DFT (PBEsol) predicts that AlInN2 (P3m1) has an average volume per atom of 12.9 A^3/atom.
EAM (force field) predicts that hcp Ni (P63/mmc) has an average volume per atom of 11.0 A^3/atom. Experiment gives Ni (Fm-3m) a volume of 10.94 Å³/atom (293 K, diffraction).
PET-OMAD-S (machine-learned potential) gives ZnTlY3P4 (P-43m) (at 2 GPa) an average volume per atom of 27.7 A^3/atom.
DFT (LDA) predicts that a nanosheet of WTaTe4 has a work function φ of 5.17 eV.
CHGNet 0.3.0 (machine-learned potential) gives AlB2-type lutetium diboride an average volume per atom of 11.2 A^3/atom. Experimentally, it has a volume of 11.26 Å³/atom (diffraction).
DFT (PBE) gives Sc2In2AlBN6 (Cm) a B-site bond length averaged over the 4 nearest neighbours of 1.639 Å.
GLLB-SC predicts that Al3YO6 (R3) (+2.4% uniaxial strain along [0001], other dimensions held) (remark: doubtful) has a reciprocal of the direction-averaged inverse hole effective mass of 2.257 mₑ.
DFT (r2SCAN) gives tetragonal hafnium oxide a lowest ω_opt(Γ) (< 0 if imaginary) of 58.31 cm^-1.
PET-OMAD-S (machine-learned potential) gives Au2In3Sb (R3m) a second-order elastic constant C44 of 7.94 GPa.
GFN1-xTB (tight binding) gives Al6P5As (P-4m2) a VRH shear modulus G of 36.15 GPa, a Hill-averaged Young's modulus of 92.42 GPa, a second-order elastic constant C11 of 125.2 GPa, a second-order elastic constant C12 of 29.57 GPa, a second-order elastic constant C13 of 53.53 GPa and a second-order elastic constant C33 of 101.3 GPa.
DFT (PBEsol) gives manganese gallium nitride (Mn3GaN) (Pm-3m) a mass density of 7.981 g/cm3, an average nearest-neighbor distance of 2.017 Å, an a-axis length of 3.726 Å and a Mn-site bond length averaged over the 2 nearest neighbours of 1.863 Å. Measurements on Mn3GaN (Pm-3m) find a = 3.898 Å (perovskite).
DFT (r2SCAN) predicts that Si2C3 (I-4m2) (-2.4% uniaxial strain along [001]) (remark: doubtful) has a reciprocal of the direction-averaged inverse hole effective mass of 0.656 mₑ.